Calculations on CuGaC2O6 (R-3) with PBEsol yield a bulk modulus of 108 GPa.
Calculations on MoP (P-6m2) with RPBE yield a cell volume per atom of 14.8 Å^3/atom. When it is measured, the volume is 14.35 Å³/atom (diffraction).
With Tersoff (force field), we obtain for Ge3Si (R3m) (-2.25% biaxial strain in the (0001) plane) a minimum optical phonon frequency ω_min at the Γ point (imaginary modes negative) of 125.0 1/cm.
Calculations on Ag2Au2SSe (Amm2) with PBE yield a cell volume per atom of 23.8 Å^3/atom.
Calculations on YSc2Al2N5 (Imm2) with AM05 (remark: doubtful: it includes the strain energy of another functional's geometry) yield a formation energy from the elements of -1.63 eV/atom.
Calculations on Ga5As4Sb (Cm) (+3% uniaxial strain along [010], other dimensions held) with GFN1-xTB (tight binding) yield a total energy per atom referenced to zero strain of 6.348 meV per atom and a uniaxial stress (+ tensile, − compressive) of 2.613 GPa.
Calculations on HfZrO4 (P-4m2) (-1.5% biaxial strain in the (001) plane) with PBE yield a total energy per atom referenced to zero strain of 9.391 meV per atom and an average of the two in-plane principal stresses (tension taken as positive) of -8.615 GPa.
Calculations on HfSiC2 (R3m) with PBE (remark: without LO-TO splitting) yield a highest Γ-point phonon frequency of 763 1/cm.
With r²SCAN, we obtain for SnSi3Ge4 (P-4m2) a density ρ of 4.455 g/cm3 and a mean nearest-neighbour (NN) spacing of 2.441 Å.
With rev-vdW-DF2, we obtain for a 2D form of SnSe a theoretical smallest direct gap of 0.718 eV.
Calculations on CdZn2S3 (P3m1) (-0.8% biaxial strain in the (0001) plane) with PET-OMat-S (machine-learned potential) yield a cell volume per atom of 21.9 Å^3/atom.
With HSE06@PBE, we obtain for Sn2Pt2S7Se (P3m1) (-2.25% biaxial strain in the (0001) plane, other dimensions held) (remark: doubtful: the step to a band edge, which was taken from another method's bands, may not hold here) a theoretical smallest direct gap of 1.995 eV.
With PET-OMat-S (machine-learned potential), we obtain for ZrTi2PtSi4 (Pm) a cell volume per atom of 15.8 Å^3/atom.
With PET-OMat-S (machine-learned potential), we obtain for ZrTi3O8 (C222) (-1.5% uniaxial strain along [001]) a total energy per atom referenced to zero strain of 1.264 meV per atom and a uniaxial stress (+ tensile, − compressive) of -2.120 GPa.
Calculations on CdZn2Sn (F-43m) with PBEsol yield a density ρ of 7.582 g/cm3, a mean nearest-neighbour (NN) spacing of 2.953 Å, a lattice parameter a of 6.819 Å and an average distance from the Cd site to its 8 nearest neighbors of 2.953 Å.
Calculations on Tl2LiFeF6 (P-3m1) with SevenNet-0 (machine-learned potential) (remark: without LO-TO splitting) yield a highest Γ-point phonon frequency of 539 1/cm.